First-principles data

formula, symmetry, system, experiment, functional, remark, result
monoclinic GeSi2N4, #11, uniaxially strained by +0.5% along [001], -, DFT (PBE), -, volume per atom 11.3 Å^3/atom
SnZnSeTe, P3m1, -, -, PET-MAD-S 1.6 (machine-learned potential), -, elastic stiffness coefficient c11 51.58 GPa; elastic stiffness coefficient c12 22.41 GPa; elastic stiffness coefficient c13 18.30 GPa; elastic stiffness coefficient c33 37.91 GPa; elastic stiffness coefficient c44 -2.41 GPa
FeTaTe4, P2/m, -, -, rev-vdW-DF2, -, average DOS within approximately ±0.2 eV of the Fermi level 0.516 states/eV per atom; spin polarisation near the Fermi level -33.75 %; largest local magnetic moment (spin contribution) 0.757 μ_B
CsRbLu2Se4, P1, -, -, SevenNet-l3i5 (machine-learned potential), -, shear modulus (VRH average) 20.46 GPa; modulus of elasticity (Hill average) 51.43 GPa; highest Gamma-point phonon wavenumber of the calculated cell 165.4 1/cm; energy relative to the C2/m ordering 0.360 meV/atom
W3MoS8, P-6m2, "-2.25% biaxial strain in the (0001) plane, other dimensions held", -, PBE+D3(BJ), without LO-TO splitting, highest optical phonon frequency at Γ 477 1/cm
tetragonal Bi2ScAlO6, #123, under an applied pressure of 8 GPa, -, TPSS, -, volume per atom 11.5 Å^3/atom
orthorhombic ordered W0.5Mo1.5Ta0.5Nb0.5, #35, -, -, PET-OMat-S (machine-learned potential), -, wavenumber of the lowest-lying optical phonon at the Brillouin zone centre (negative if imaginary) 59.60 1/cm
cubic Li2NiIn, #216, "(111) biaxial strain, ε = +2.4%", -, SevenNet-0 (machine-learned potential), -, strain energy per atom 5.082 meV/atom; mean in-plane stress σ∥ (positive = tensile) 2.188 GPa
SbVAs2Cl2, P-6m2, -, -, LAK, -, largest local magnetic moment (spin contribution) 0.803 μ_B
Hf3TiO8, Immm, "+2.25% biaxial strain in the (001) plane, other dimensions held", -, PET-OMAD-S (machine-learned potential), -, strain energy per atom 21.42 meV/atom; mean in-plane stress σ∥ (positive = tensile) 12.17 GPa
ScPb2NbO6, Pmm2, "-3% biaxial strain in the (010) plane, other dimensions held", -, DFT (PBEsol), -, harmonic average of the effective mass of holes over crystal directions 0.450 m0; strain energy per atom 25.30 meV/atom; mean in-plane stress σ∥ (positive = tensile) -10.38 GPa
monoclinic HfSSe, #10, "(100) biaxial strain, ε = -3%", -, DFT-LDA, -, strain energy per atom 21.77 meV/atom; mean in-plane stress σ∥ (positive = tensile) -4.928 GPa
rhombohedral ordered In0.4Ga0.2Al0.4P, #160, -, -, DFT (PBEsol), -, ΔHf -0.37 eV per atom
cubic ordered Mg0.75Zn0.25O, #221, "(001) biaxial strain, ε = -0.8%", -, DFT (PBE), -, wavenumber of the lowest-lying optical phonon at the Brillouin zone centre (negative if imaginary) 173.2 1/cm; average high-frequency dielectric constant 3.704
3C-SiC, -, "(110) biaxial strain, ε = +1.5%", -, PBE+D3(BJ), -, strain energy per atom 8.053 meV/atom; mean in-plane stress σ∥ (positive = tensile) 8.176 GPa
bütschliite K2CaC2O6, -, uniaxially strained by +3% along [1-100], "unstrained K2CaC2O6 (R-3m): refractive index 1.605 (at 589 nm, in the basal plane)", DFT (PBEsol), -, wavenumber of the lowest-lying optical phonon at the Brillouin zone centre (negative if imaginary) 48.22 1/cm; average high-frequency dielectric constant 2.606; long-wavelength index of refraction (isotropic average) 1.614
alpha-SnO, -, "(001) biaxial strain, ε = +2.4%", -, r2SCAN+D3(BJ), -, wavenumber of the lowest-lying optical phonon at the Brillouin zone centre (negative if imaginary) 108.3 1/cm
ordered HfSnTe0.5S1.5Se2, -, "sheet, biaxial strain ε∥ = +2%", -, DFT (PBE), -, harmonic average of the effective mass of holes over crystal directions 0.374 m0; strain energy per atom 5.457 meV/atom; avg. in-plane σ2D (tension > 0) 1.039 N/m
elpasolite Cs2LiLaCl6, Fm-3m, +1.5% shear strain between [001] and [110], -, DFT (PBEsol), -, calculated smallest valence-to-conduction band gap at the same k-point 4.684 eV
monoclinic Ti3VSi4, #6, under an applied pressure of 10 GPa, -, PET-OMat-S (machine-learned potential), -, volume per atom 13.6 Å^3/atom
BaSrMn2O6, P-6m2, spins ferromagnetic, -, HSE06 hybrid DFT, -, calculated VBM–CBM gap 2.66 eV
tetragonal YAl2InN4, #119, -, -, PET-MAD-S 1.6 (machine-learned potential), -, wavenumber of the lowest-lying optical phonon at the Brillouin zone centre (negative if imaginary) -300.3 1/cm
monoclinic Cd2Ti2P3Cl3, #12, under an applied pressure of 6 GPa, -, PET-OMat-S+D3(BJ) (machine-learned potential), -, volume per atom 18.2 Å^3/atom
GaS, -, "sheet, biaxial strain ε∥ = -1.2%", -, DFT (PBE), -, valence band maximum below the vacuum level 6.27 eV
trigonal ordered W0.5Mo0.5SSe, #156, "(0001) biaxial strain, ε = +0.75%", "W0.5Mo0.5SSe (alloy, P63/mmc): optical gap 1.74 eV (nanostructure, UV-Vis absorbance)", optB86b-vdW, -, calculated smallest valence-to-conduction band gap at the same k-point 1.377 eV
rhombohedral NbHfCN, #160, -, -, DFT (PBEsol), -, ρ 10.97 g cm⁻³; average nearest-neighbor distance 2.228 Å; cell length a 3.164 Å; c 15.58 Å; average Nb-site bond length (6 nearest neighbors) 2.234 Å
trigonal Fe3Co4Ni2Ge3, #164, -, -, PET-OMat-S (machine-learned potential), -, bulk elastic modulus 160 GPa
trigonal MgGeN2, #156, "(0001) plane strained biaxially by +2%, remaining dimensions unchanged", "MgGeN2 (Pna21): band gap 4.28 eV (film, optical transmittance)", DFT (PBE), doubtful: the gap is so narrow that the bands may be crossed or inverted, calculated smallest valence-to-conduction band gap at the same k-point 0.049 eV
tetragonal CoAgIn5Sn, #99, under an applied pressure of 1.5 GPa, -, DFT (PBEsol), -, cell length a 3.112 Å; c 17.25 Å; ρ 8.544 g cm⁻³; average nearest-neighbor distance 2.902 Å
Mg2CdV2O8, P21/c, -, -, r2SCAN meta-GGA, -, magnetic moment per atom 0.00 μB/atom
trigonal MgCoO2, #156, -, -, vdW-DF-cx, not the ground state, magnetic moment per atom 0.75 μB/atom
trigonal ZrTiWN3, #156, -, -, DFT (PBEsol), -, ΔHf -1.29 eV per atom